Calculated properties

Calculations on In4GaBN6 (space group Cm) with PBEsol yield a volume of 12.6 Å³/atom.

With rev-vdW-DF2, we obtain for FeCdO2 (space group No. 123) a volume of 11.7 Å³/atom.

With MACE-MPA-0 (machine-learned potential), we obtain for C40 NbSi2 (space group No. 181) ((0001)-plane biaxial strain: -3.6%) a volume of 14.0 Å³/atom. Experimentally, unstrained NbSi2 (P6222) has a volume of 14.60 Å³/atom (diffraction).

With PET-MAD-S 1.6 (machine-learned potential), we obtain for SiPb (space group No. 119) a volume of 24.5 Å³/atom.

Calculations on ordered Sn0.5Ge0.5Te (space group No. 166) ((0001)-plane biaxial strain: -0.8%) with PBEsol yield a volume of 28.1 Å³/atom.

With MACE-MPA-0 (machine-learned potential), we obtain for HgCd2S2Se (space group No. 8) a volume of 27.8 Å³/atom.

With LDA, we obtain for Ga2InScO6 (space group No. 146) a volume of 10.7 Å³/atom.

With rigid-ion Morse (force field), we obtain for SnTiSr2O6 (space group No. 225) (at 4.5 GPa) a volume of 12.4 Å³/atom.